Computed values

SevenNet-l3i5 (machine-learned potential) predicts that AlB2-type HfB2 (P6/mmm, hexagonal) has a Hill shear modulus of 157.4 GPa, a Young's modulus (Voigt–Reuss–Hill average) of 391.7 GPa, an elastic constant C11 of 484.4 GPa, an elastic constant C12 of 174.8 GPa, an elastic constant C13 of 130.6 GPa and an elastic constant C33 of 464.9 GPa. In experiments on it, the shear modulus is 228 GPa and the Young's modulus is 500 GPa (polycrystal).
SevenNet-l3i5 (machine-learned potential) predicts that Mn6IrFeN2 (Fm-3m) has a Hill shear modulus of 26.94 GPa, a Young's modulus (Voigt–Reuss–Hill average) of 75.56 GPa, an elastic constant C11 of 143.8 GPa, an elastic constant C12 of 122.0 GPa and an elastic constant C44 of 48.56 GPa.
PET-OMat-S (machine-learned potential) gives TaW2N3 (R32, rhombohedral) a Hill shear modulus of 165.9 GPa, a Young's modulus (Voigt–Reuss–Hill average) of 428.9 GPa, an elastic constant C11 of 604.9 GPa, an elastic constant C12 of 204.8 GPa, an elastic constant C13 of 230.1 GPa and an elastic constant C33 of 569.1 GPa.
MACE-MPA-0 (machine-learned potential) gives W6RuPt (P4/mmm) a Hill shear modulus of 39.54 GPa, a Young's modulus (Voigt–Reuss–Hill average) of 113.1 GPa, an elastic constant C11 of 304.5 GPa, an elastic constant C12 of 251.2 GPa, an elastic constant C13 of 258.4 GPa and an elastic constant C33 of 304.6 GPa.